Measurements on FeNi (alloy, Fm-3m) find an ordered moment of 2.6 μB (for Fe, neutron diffuse scattering). L10 FeNi (P4/mmm, #123) was studied in HSE06, where its density of states within about 0.4 eV of the Fermi level equals 0.528 states/eV per atom, its spin polarisation near the Fermi level equals -62.64 % and its largest spin moment on one atom equals 3.257 μB.
The neutral v_{Bi} defect (next to 4 S and 2 Te) in Bi₃SbS₂Te₄ (P1, #1) (30-atom cell) was studied in HSE06+D3(BJ) (remark: doubtful: the k-mesh, or the interpolation on it, may be too coarse), where its calculated widest gap near the Fermi level equals 0.554 eV.
U₂O₂Te(101) surface (I4/mmm, #139) (3.7 Å film) was studied in PBEsol, where its magnetic moment equals 1.20 μB/atom.
BeZnTe2 (Pna21) was studied in r2SCAN (remark: doubtful), where its electron effective mass equals 0.30 m_e.
The Au_{Ag} defect in SnAgY₂ (P4/mmm, #123) (1 in 8) was studied in optB88-vdW, where its density of states within about 0.4 eV of the Fermi level equals 0.800 states/eV per atom.
Within HISS, the Au_{Pt} defect in Cu₃PtLa₂ (Fmmm, #69) (1 in 6) is found to have a density of states within about 0.4 eV of the Fermi level of 0.505 states/eV per atom.
The (11-20) surface of Ti2GaC (R3m) (9.1 Å film) was studied in r2SCAN+SOC, where its work function equals 2.89 eV.
In the lab, VYO3 (Pnma) shows an ordered moment of 1.6 μB (distorted perovskite, below 71 K, for V, neutron scattering). Within r2SCAN, GdFeO3-type VYO₃ is found to have a density of states within about 0.4 eV of the Fermi level of 0.206 states/eV per atom, a spin polarisation near the Fermi level of 100 % and a largest spin moment on one atom of 1.617 μB.
Within MS-B86bl, the neutral v_{H} defect in PdRb₂H₆ (Fm3̄m, #225) (36-atom cell, from the pure elements) (remark: doubtful: it includes the strain energy of another functional's geometry) is found to have a formation energy of 0.91 eV.
Within HSEsol, Ga₃PtMg (I4mm, #107) is found to have a density of states within about 0.4 eV of the Fermi level of 0.278 states/eV per atom.
Within HSE06, TaHf₄N₄(001) surface (I4/m, #87) (9.1 Å film) is found to have a work function of 2.96 eV.
Within MACE-MPA-0 (machine-learned potential), Ru₂Cr(100) surface (C2/m, #12) (4.6 Å film) is found to have a surface energy of 2.67 J/m2.